When a neutral S antisite on the Sn site (S_Sn) in SnMoS4 (P-6m2) (in-plane strain: +2.4% biaxial, plane: (0001), cell size: 24 atoms, μi = μi(pure element)) is calculated with PBE+D2 (remark: doubtful: it includes the strain energy of another functional's geometry), the formation energy is 2.70 eV.

We ran DFT (PBE) on the (110) surface of CoCu3 (Fm-3m) (6.1 Å film) and found that its work function is 4.70 eV.

We ran DFT (PBE) on Nb at the Ti position (Nb_Ti) in TiO2-II (Pbcn) (12.5% Nb doping) and found that its lattice constant a is 4.615 Å, its lattice constant b is 5.594 Å, its lattice constant c is 4.975 Å, its mean distance from the doped site to its 6 nearest neighbours is 2.005 Å and its change in volume per atom is 1.943 %.

We ran r2SCAN meta-GGA on AgAl (Pm) and found that its density of states within about 0.4 eV of the Fermi level is 0.294 states/eV per atom.

We ran DFT (PBEsol) on a (001) slab of NaAsF6 (ca. 8 Å thick, in the ordered crystal's own setting, outermost F sites occupied by H) and found that its calculated smallest direct gap is 5.648 eV.

When the (010) facet of MgSiSb2 (Pna2_1) (4.5 Å thick) is calculated with MACE-MPA-0+D3(BJ) (machine-learned potential), the surface energy is 0.60 J/m2.

We ran r2SCAN meta-GGA on Al at the Y position (Al_Y) (site 3 of 3) in Y3Sc4N7 (R3m) (substitution level 1/9) and found that its lattice constant a is 3.283 Å, its lattice constant c is 56.27 Å, its mean distance from the doped site to its 6 nearest neighbours is 2.249 Å and its change in volume per atom is -2.072 %.

We ran DFT (PBEsol) on the (001) facet of Hg2As3I (C2/c) (16.6 Å thick) and found that its work function is 4.45 eV.

We ran SCAN on As substituting for C (site 1 of 2) in CSi3 (P3m1) (1 in 8) (remark: doubtful: it includes the strain energy of another functional's geometry) and found that its substitution energy is 0.12 eV.

We ran r2SCAN meta-GGA on V3B2 (P4/mbm) and found that its density of states within about 0.2 eV of the Fermi level is 0.331 states/eV per atom.

When Fe3Co2Pt (P4/mmm) is calculated with SevenNet-0 (machine-learned potential), the shear modulus (Hill average) is 57.53 GPa, the Young's modulus (Hill average) is 151.3 GPa, the elastic constant C11 is 183.8 GPa, the elastic constant C12 is 93.71 GPa, the elastic constant C13 is 119.2 GPa and the elastic constant C33 is 209.7 GPa.

We ran PBE+D3 on a neutral vacancy on the O sublattice (V_O) in KCu3O2 (R-3m) (24 atoms per supercell, pure elements as reference) (remark: doubtful: it includes the strain energy of another functional's geometry) and found that its formation energy is 2.98 eV.

We ran r2SCAN+D3(BJ)-ATM on the (010) facet of InGaSb2 (Cm) (8.6 Å thick) and found that its work function is 4.39 eV.

When a neutral vacancy on the Ti sublattice (V_Ti) (3-fold site) in MnNiTi2O6 (R3) (cell size N_atoms = 40) is calculated with DFT (PBE) (remark: doubtful), the largest spin moment on one atom is 4.059 μB.

We ran DFT (PBEsol) on the (001) facet of rutile MoO2 (P4_2/mnm) (4.8 Å thick) (remark: doubtful: it includes the strain energy of another functional's geometry) and found that its surface energy is 1.34 J/m2.

When Nb2Br5Cl3 (Cm) is calculated with PBE+D3(BJ), the shear modulus (Hill average) is 8.20 GPa, the Young's modulus (Hill average) is 20.99 GPa, the highest zone-centre vibration of the computed cell is 348.1 cm⁻¹ and the energy of mixing from NbCl4 and NbBr4 in the C2/m structure is 13.40 meV/atom.

When tetragonal NiZn is calculated with DFT (PBEsol), the volume is 11.5 Å³/atom. As measured, it has a volume of 12.19 Å³/atom (diffraction).

When GaAl2P2As (Cm) is calculated with MACE-MPA-0 (machine-learned potential), the volume is 21.6 Å³/atom.

We ran PET-OMat-S (machine-learned potential) on Ti substituting for Nb in A15 Nb3Pt (Pm-3n) (1 in 24) and found that its substitution energy is -0.28 eV.

When SnGeSi2O8 (Cmmm) is calculated with r2SCAN meta-GGA, the calculated widest gap near the Fermi level is 3.458 eV and the calculated gap between filled and empty levels is 3.458 eV.

When the (001) facet of AuCuSn2 (Pnnm) (4.3 Å thick) is calculated with DFT (PBEsol), the density of states within about 0.2 eV of the Fermi level is 0.559 states/eV per atom.

We ran DFT (PBEsol) on the neutral N self-interstitial (N_i) in Sc2InAlN4 (R-3m) (cell size N_atoms = 32) and found that its largest shift of a host atom is 0.356 Å.

When Cd2HgSe3 (P3m1) is calculated with PET-OMat-S (machine-learned potential), the volume is 30.2 Å³/atom.

We ran DFT (PBEsol) on the (001) facet of HfTiO4 (P2/c) (10.2 Å thick) and found that its ionization energy is 6.82 eV.